Simulation summary

1. ordered CsSrP0.5As0.5 (No. 99), (001) in-plane biaxial strain of -0.75%: HSE06 theoretical direct band gap 1.937 eV, ΔE vs. the undeformed cell 0.586 meV per atom, mean in-plane stress (negative in compression) -0.263 GPa
2. HfSr2H8 (No. 12): MACE-MPA-0 (machine-learned potential) heat of formation -0.32 eV per atom
3. K2Ga2As3 (P21/c), +1.5% uniaxial strain along [100]: PET-OMAD-S (machine-learned potential) cell volume per atom 26.0 Å^3/atom; vs experimental value: unstrained K2Ga2As3 (P21/c): volume 25.95 Å³/atom (diffraction)
4. TiMg2SiN4 (No. 6): HSE06 density 3.287 g/cc, average distance from each atom to its closest neighbor 1.866 Å
5. Cd2GeO4 (No. 139): PBEsol optical reflectivity at a wavelength of 589 nm 18.30 %, optical constant n at 589 nm 2.464, k at 589 nm 0.256, optical constant n at 193 nm 2.347, k at 193 nm 0.782
6. ordered RbTa0.75Nb0.25O3 (No. 229): SevenNet-0 (machine-learned potential) longitudinal sound velocity vl (polycrystalline) 6.849 km/s, vt (polycrystal) 4.019 km/s, Debye temperature from elastic constants 556.1 K
7. Ni2Fe3 (No. 123): r2SCAN cell volume per atom 11.3 Å^3/atom
8. ordered Sn0.8Ge0.2Te (No. 79): PET-OMAD-S (machine-learned potential) bulk elastic modulus 38 GPa; vs experimental value: Sn0.8Ge0.2Te (alloy, Fm-3m): bulk modulus 36.89 GPa (diamond-anvil synchrotron X-ray diffraction at room temperature)
9. Sn2AuNiPd4 (No. 47): SevenNet-0 (machine-learned potential) Voigt–Reuss–Hill shear modulus 28.99 GPa, Young's modulus E in the Hill approximation 81.35 GPa, Poisson's ratio νH in the Hill approximation 0.403, longitudinal sound velocity vl (polycrystalline) 3.922 km/s, vt (polycrystal) 1.581 km/s, Debye temperature from elastic constants 209.6 K
10. ordered ZrPtSn0.25Ge0.25Si0.5 (No. 6), ε_[001] = +1.2%, uniaxial: GW (G0W0 from r²SCAN) theoretical Eg 1.51 eV
11. Mo2Cu3Ni3 (P-6m2): PET-OMat-S (machine-learned potential) minimum optical phonon frequency ω_min at the Γ point (imaginary modes negative) 73.27 cm^-1
12. C6H2F4O2 (P21/c): r²SCAN+D3(BJ) effective mass of electrons 0.62 m0
13. Al4RuPt2 (No. 160), lattice parameters set to Ni2RuAl4 values: HSE06 theoretical Eg 0.00 eV
14. NiLaBaPO6 (No. 8): PBEsol net spin moment 0.20 μB/atom
15. NiUSb2 (No. 129): r2SCAN (remark: not the ground state; doubtful) cell volume per atom 22.4 Å^3/atom
16. Ni5AuPt4 (No. 123): PBEsol+DMFT theoretical Eg 0.00 eV
17. Pt6Cd2Si (No. 12): PET-OMat-S (machine-learned potential) Voigt–Reuss–Hill shear modulus 41.80 GPa, Young's modulus E in the Hill approximation 115.3 GPa, Poisson's ratio νH in the Hill approximation 0.380, longitudinal sound velocity vl (polycrystalline) 3.760 km/s, vt (polycrystal) 1.657 km/s, Debye temperature from elastic constants 215.5 K
18. AlSc3Mg2O8 (No. 166): r2SCAN density 3.534 g/cc, average distance from each atom to its closest neighbor 1.988 Å, unit-cell parameter a 6.126 Å, c lattice constant 14.68 Å, average Mg-site bond length (4 nearest neighbors) 2.013 Å
19. SnPt3S3Se5 (Pm): MS0 (remark: doubtful: it includes the strain energy of another functional's geometry) heat of formation -0.39 eV per atom
20. BiRhF6 (R-3): SevenNet-l3i5 (machine-learned potential) cell volume per atom 15.9 Å^3/atom
21. AlSn2MgCa (No. 119), lattice parameters set to CaMgGa2Al values: r2SCAN average distance from each atom to its closest neighbor 2.762 Å, average Sn-site bond length (5 nearest neighbors) 2.630 Å
22. Zn2Ag2Pd (No. 166): PET-OMat-S (machine-learned potential) C44 32.74 GPa, Poisson's ratio νH in the Hill approximation 0.374, longitudinal sound velocity vl (polycrystalline) 3.821 km/s, vt (polycrystal) 1.715 km/s, Debye temperature from elastic constants 229.2 K
23. AlCsAsH (No. 156), (0001) in-plane biaxial strain of +0.8%: SCAN cell volume per atom 24.9 Å^3/atom
24. Al6Ni5 (No. 71), +2% equibiaxial strain in (001), other strain components zero: r2SCAN average distance from each atom to its closest neighbor 2.472 Å, shortest Ni–X distance (X in the first shell) 2.453 Å, maximum first-shell bond length around nickel 2.939 Å